Rb3Nb2AsSe11 (Cc) was studied in DFT (PBE), where its cell volume per atom equals 31.9 Å³ per atom. When it is measured, the volume is 29.12 Å³/atom (diffraction).
bcc barium metal was studied in revPBE, where its cell volume per atom equals 67.0 Å³ per atom. When it is measured, the volume is 63.44 Å³/atom (300 K, diffraction).
α-NbO2 (I41/a) was studied in LAK, where its cell volume per atom equals 12.1 Å³ per atom. Measurements on it find a volume of 11.69 Å³/atom (diffraction).
Within rev-vdW-DF2, rocksalt tantalum monocarbide is found to have a cell volume per atom of 11.1 Å³ per atom. As measured, it has a volume of 11.04 Å³/atom (diffraction).
Within rev-vdW-DF2, Li$_{2}$SO$_{4}$·H$_{2}$O (P2$_{1}$) is found to have a cell volume per atom of 10.3 Å³ per atom. In the lab, Li2SO4·H2O (P21) shows a volume of 10.33 Å³/atom (diffraction).
Within RPBE, NaSb (P2$_{1}$/c) is found to have a cell volume per atom of 32.1 Å³ per atom. Experimentally, it has a volume of 29.80 Å³/atom (diffraction).
AlB2-type manganese diboride was studied in optB88-vdW, where its cell volume per atom equals 7.7 Å³ per atom. When it is measured, the volume is 7.93 Å³/atom (diffraction).
Th3P4-type La$_{3}$Te$_{4}$ was studied in hybrid DFT (HSE06), where its cell volume per atom equals 31.9 Å³ per atom. Experimentally, La3Te4 (I-43d) has a volume of 31.79 Å³/atom (diffraction).
cooperite (platinum monosulfide) was studied in DFT (PBEsol), where its cell volume per atom equals 18.3 Å³ per atom. In the lab, it shows a volume of 18.36 Å³/atom (diffraction).
Within HSE06+D3, palladium(II) selenide (PdSe) (P4$_{2}$/mbc) is found to have a cell volume per atom of 19.1 Å³ per atom. In experiments on it, the volume is 19.50 Å³/atom (153 K, diffraction).
I$_{6}$TeTl$_{2}$ (P2$_{1}$/c) was studied in DFT-LDA, where its cell volume per atom equals 36.6 Å³ per atom. As measured, it has a volume of 40.12 Å³/atom (diffraction).
Within DFT (PBEsol), yellow indium(I) chloride is found to have a cell volume per atom of 27.4 Å³ per atom. In the lab, it shows a volume of 29.56 Å³/atom (diffraction).